Simulation summary

PBE predicts that the (110) surface of PdSe2 [Pa-3] (6.6 Å film) has an average nearest-neighbor distance of 2.432 angstrom, a vertical distance between the film's topmost and bottommost nuclei of 6.386 angstrom and a minimum atomic pair distance r_min of 2.374 angstrom.
r2SCAN gives Na₂Bi₂SO₃ [Imm2] an average distance from O to its 6 nearest neighbors of 2.469 angstrom.
PBE gives the (11-20) surface of LaScH4 [R-3m] (7.3 Å film) a near-Fermi-level density of states (DOS, window half-width ≈ 0.2 eV) of 0.336 states/eV per atom.
mBJ predicts that an Al-for-Ge substitution (Al_Ge) (site 2 of 2) in ordered Ge₀.₇₅Si₀.₂₅O₂ [C2] (substituted fraction x = 1/6) has a cell spin magnetic moment of 1 μ_B and a max. atomic spin moment m_s of 0.263 μ_B.
PBE gives the (10-10) surface of hcp Ag [P63/mmc] (4.9 Å film) (remark: doubtful) a near-Fermi-level density of states (DOS, window half-width ≈ 0.2 eV) of 0.256 states/eV per atom.
PBEsol predicts that ordered Sc₀.₅Al₀.₅N(110) [P4/mmm] (t_film = 4.3 Å) has a theoretical VBM–CBM gap of 1.06 eV.
PET-OMat-S (machine-learned potential) gives beta-brass (CuZn) [Pm-3m] a volume of 13.0 Å^3/atom. When it is measured, the volume is 12.77 Å³/atom (diffraction).
HSE06@PBE predicts that a 2D sheet of BiSbSe₂Te [R3m] (N = 2 layers) has a theoretical VBM–CBM gap of 0.94 eV. Measurements on bulk BiSbSe2Te (tetradymite solid solution, R-3m) find a band gap of 0.3 eV (77 K, scanning tunneling spectroscopy).
SevenNet-l3i5 (machine-learned potential) predicts that a neutral H interstitial in K2TaNbO6 [P4/mmm] (30-atom cell, from the pure elements) has a ΔE_f of 3.08 eV.
PBEsol predicts that the potassium zinc cadmium oxide K₄Zn₃CdO₆ [P1] has a harmonic mean of the directional hole effective masses of 0.674 m_0 and a mixing enthalpy with respect to P21/c K₂Cd₂O₃ and P21/c K₂Zn₂O₃ of 2.724 meV per atom.
PBE predicts that a Pd-for-Co substitution (Pd_Co) in intermetallic Fe₃Co [P4/mmm] (dopant: Pd, 25%) has a near-Fermi-level density of states (DOS, window half-width ≈ 0.4 eV) of 0.653 states/eV per atom, an electron spin polarization in an energy window around E_F of -33.55 %, a cell spin magnetic moment of 37.29 μ_B and a max. atomic spin moment m_s of 2.751 μ_B.
PBE+D3(BJ) gives a neutral S vacancy (site 8 of 8) in SnHfNb2S8 [P3m1] (48-atom cell) a near-Fermi-level density of states (DOS, window half-width ≈ 0.4 eV) of 0.345 states/eV per atom.
r2SCAN+rVV10 predicts that ordered PtS₀.₅Te₁.₅ [P3m1] (remark: doubtful: it includes the strain energy of another functional's geometry) has a formation energy of -0.39 eV atom⁻¹.
PBE+D3 gives a 2D sheet of CdI2-type magnesium chloride (N = 2 layers) an ionization energy of 8.20 eV.
PBEsol predicts that the (010) surface of mercury zinc telluride Hg₂ZnTe₃ [Imm2] (t_film = 13.8 Å) (remark: doubtful: it includes the strain energy of another functional's geometry) has a surface energy γ of 0.18 J/m^2.
PBEsol gives the magnesium zinc cadmium oxide MgZn₄CdO₆ [C2] a formation energy of -1.60 eV atom⁻¹.